K1 Na2 Sb1 (space group Fm-3m, No. 225); r2SCAN+rVV10; volume 28.2 Å³/atom
In1 La1 Pt1 (space group P-62m, No. 189); PBEsol; volume 23.2 Å³/atom
Ba1 S2 Sn1 (space group P21/c, No. 14); r2SCAN+rVV10; volume 28.8 Å³/atom; vs experiment: volume 28.57 Å³/atom (diffraction)
corundum-type vanadium(III) oxide; r2SCAN; volume 9.9 Å³/atom; vs experiment: volume 9.88 Å³/atom (diffraction)
Fe5 Ir4 (space group I4/mmm, No. 139); r2SCAN; volume 13.2 Å³/atom
Ca1 O5 Ti2 (space group Pmmn, No. 59); r2SCAN+rVV10; volume 12.5 Å³/atom
Co10 Ge3 O16 (space group R-3m, No. 166); r2SCAN+U+rVV10; volume 10.2 Å³/atom; vs experiment: volume 10.18 Å³/atom (295 K, diffraction)
Ge1 Ni1 Sc1 (space group Pnma, No. 62); r2SCAN; volume 15.4 Å³/atom
Cr1 O6 Sr1 Te1 (space group P312, No. 149); r2SCAN; volume 13.6 Å³/atom
Al1 Co1 Rh2 (space group Fm-3m, No. 225); r2SCAN; volume 13.0 Å³/atom
C1 Ga2 Ta4 (space group Pbam, No. 55); r2SCAN; volume 15.7 Å³/atom
Sr4BiO7 (space group P21); r2SCAN; volume 16.2 Å³/atom